DFT results

1. Sr₃AsCl₃ (space group No. 221), Hᵢ⁰ center, 28-atom cell, from the pure elements: PET-OMat-S (machine-learned potential) E_f 1.11 eV
2. Ta3Nb4VN8 (space group Cm): r²SCAN+SOC near-Fermi-level density of states (DOS, window half-width ≈ 0.4 eV) 0.092 states/eV per atom
3. Mg2ZnO3 (space group Immm), (001) surface, 18.1 Å film: DFT (PBE) EA 2.92 eV
4. beta-Sn₃N₄: MACE-MPA-0+D3(BJ) (machine-learned potential) mean atomic volume 16.8 Å3/atom
5. Mg2Zn2Br3Cl5 (space group P1): PET-OMat-S+D3(BJ) (machine-learned potential) mean atomic volume 23.4 Å3/atom
6. SnGeSe₂ (space group No. 26), atomically thin sheet, 3 layers: rev-vdW-DF2 cleavage energy E_cl 0.56 J/m²
7. ThSi2-type BaGe₂: DFT (PBE) near-Fermi-level density of states (DOS, window half-width ≈ 0.2 eV) 0.366 states/eV per atom
8. In2GaAs3 (space group I-4m2), (100) surface, 6.3 Å film: DFT (PBE) (remark: doubtful: it includes the strain energy of another functional's geometry) surface energy 0.50 J/m²
9. AlBAs₂ (space group No. 12), (110) surface plane, 10.5 Å film: DFT-LDA workfunction 4.97 eV
10. WMoGe₄ (space group No. 67): DFT (PBEsol) mean atomic volume 14.9 Å3/atom
11. Ag3Cr3SeS2Te3 (space group Cm): DFT (PBEsol) mean atomic volume 21.8 Å3/atom
12. L12 Mg₃Sn: DFT-LDA near-Fermi-level density of states (DOS, window half-width ≈ 0.2 eV) 0.404 states/eV per atom, mean magnitude of the group velocity on the Fermi surface 9.589 10⁵ m/s
13. face-centered cubic Cd, (111) surface plane, 12.6 Å film: DFT (PBEsol) workfunction 4.16 eV; vs measured: Cd (P63/mmc): work function = 4.1 eV (average value)
14. TiHfCN (space group No. 160): DFT (PBE) cell length a 3.155 Å, c 15.42 Å
15. ScAlN₂ (space group No. 160), Si_N center (next to 3 Al and 1 Sc), 1 in 14: DFT-LDA total magnetic moment per cell 1 Bohr magnetons, maximum spin magnetic moment on a single atom 0.217 Bohr magnetons
16. Mg₃ZnSe₃S (space group No. 123): DFT (PBEsol) mean atomic volume 19.1 Å3/atom
17. TiNbO₄ (space group No. 65): DFT (PBEsol) formation energy from the elements -2.87 eV atom⁻¹
18. RuRh (space group R-3m), neutral O interstitial, 32-atom cell, Rh-rich: DFT (PBEsol) E_f 1.44 eV
19. ZrPtSi (space group No. 216), (110) surface plane, 8.7 Å film: PET-OMat-S+D3(BJ) (machine-learned potential) surface energy 2.39 J/m²
20. In2Al3P2As3 (space group R3m), (11-20) surface, 6.1 Å film: PET-OMat-S (machine-learned potential) surface energy 0.64 J/m²
21. NaYAsBr (space group No. 160), (11-20) surface plane, 12.4 Å film: DFT-LDA E_vac − E_VBM 4.42 eV
22. HfTiO4 (space group P21212): MACE-MPA-0+D3(BJ) (machine-learned potential) formation energy from the elements -3.47 eV atom⁻¹; vs measured: HfTiO4 (orthorhombic alpha-PbO2 type, disordered, Pbcn): formation enthalpy = -2034 kJ/mol (powder, 298 K, oxide-melt solution calorimetry with tabulated oxide enthalpies)
23. CdZnS₂ (space group No. 156): DFT-LDA calculated lowest direct bandgap 1.036 eV
24. TaNbN₂ (space group No. 25), C_N center (site 2 of 4), 1 in 12: DFT (PBE) (remark: doubtful) near-Fermi-level density of states (DOS, window half-width ≈ 0.4 eV) 0.190 states/eV per atom